1. PbSn4Se5 in I4/mmm, (100) surface, 6.3 Å film: PBEsol average nearest-neighbor distance 2.837 Å, separation of the film's two opposite outermost atomic planes 4.150 Å, minimum atomic pair distance r_min 2.703 Å
2. (110) chalcopyrite AgGaS2 surface in I-42d, No. 122, d_slab = 6.1 Å: r²SCAN E_surf 0.47 J/m²
3. β1-NiZn: AM05 electronic density of states near the Fermi level (within about 0.2 eV) 0.313 states/eV per atom
4. Sb4Se3Te3 in Pm, sheet, 1 layer: PBE+D3(BJ) electron effective mass m* 0.11 m_e
5. Li2GaPTe in P4/mmm: PBEsol (remark: doubtful) electronic density of states near the Fermi level (within about 0.4 eV) 0.200 states/eV per atom
6. (11-20) GaBSb2 surface in R3m, No. 160, d_slab = 6.1 Å: PBE ionization potential (IP) 4.03 eV
7. (11-20) InGaAl2P4 surface in P3m1, No. 156, d_slab = 9.8 Å: SCAN CBM depth below vacuum 3.89 eV
8. TeS3 in Im-3m: PBE electronic density of states near the Fermi level (within about 0.2 eV) 0.611 states/eV per atom
9. PdSe2 in Pa-3, (001) surface, 12.2 Å film: LDA average nearest-neighbor distance 2.449 Å, separation of the film's two opposite outermost atomic planes 10.75 Å, minimum atomic pair distance r_min 2.397 Å
10. Ru5Ni in Pmn21, (100) surface, 6.8 Å film: PBE electronic density of states near the Fermi level (within about 0.2 eV) 1.473 states/eV per atom
11. (001) γ-CuTi-type ZrAg surface, d_slab = 13.1 Å: PBEsol electronic density of states near the Fermi level (within about 0.2 eV) 1.003 states/eV per atom
12. B2 CoFe: PBEsol electronic density of states near the Fermi level (within about 0.2 eV) 0.732 states/eV per atom, mean Fermi velocity ⟨vF⟩ 3.814 10⁵ m/s, DOS spin polarization near EF -56.70 %, largest single-site spin moment (m_max) 2.746 μ_B; vs experimental value: ordered moment = 2.9 μB (for Fe, ordered alloy, neutron diffraction and magnetometer)
13. (100) Al3In surface in I4/mmm, No. 139, d_slab = 10.5 Å: PET-OMat-S (machine-learned potential) E_surf 0.55 J/m²
14. (11-20) CdHgZn2S4 surface in P3m1, No. 156, d_slab = 10.0 Å: PBE E_surf 0.22 J/m²
15. Pb2SSe in R-3m, No. 166: PBE calculated smallest valence-to-conduction band gap at the same k-point 0.280 eV; vs experimental value: PbS0.5Se0.5 (alloy, Fm-3m): band gap = 0.33 eV (300 K)
16. Li2Si in R-3m, No. 166, point defect Ge_{Si}, 1 in every 8 substituted: PBE electronic density of states near the Fermi level (within about 0.4 eV) 0.182 states/eV per atom